Computed values

- Fe6MnPt (P4/mmm): DFT (PBEsol) volume 12 Å³ per atom
- La6AlSn (P4/mmm, no. 123): r2SCAN meta-GGA density of states within about 0.2 eV of the Fermi level 1.291 states/eV per atom
- ordered WSe1.25Te0.75 (Cm, no. 8), (100) in-plane biaxial strain of +2.4%, no out-of-plane cell relaxation: PBE+D3(BJ) mean distance to the nearest neighbour 2.597 Å, shortest distance from W to its first shell of neighbours 2.548 Å, longest distance from W to its first shell of neighbours 2.740 Å
- LaScO3 (P3m1, no. 156): HSE06 hybrid DFT calculated smallest direct gap 5.297 eV; vs measured: LaScO3 (Pnma): band gap = 6.0 eV (onset of optical conductivity)